Computed values

- hexagonal Ni2In (P63/mmc), at 10 GPa: PBEsol+SOC (remark: doubtful: the average over energy may be far from the value at the Fermi level itself, and can even change the other way) density of electronic states g(E) within roughly 0.2 eV on either side of the Fermi level 0.622 states/eV per atom
- B2 RuGa (Pm-3m): r2SCAN average volume per atom 13.5 A^3/atom; vs measured: volume 13.64 Å³/atom (diffraction)
- HfN8Si5 (Pm), under biaxial strain of +1.2% in the (001) plane: PBEsol (remark: doubtful) conduction-band effective mass 0.79 m0
- WMoO6, sheet: revPBE computed minimum direct energy gap 2.142 eV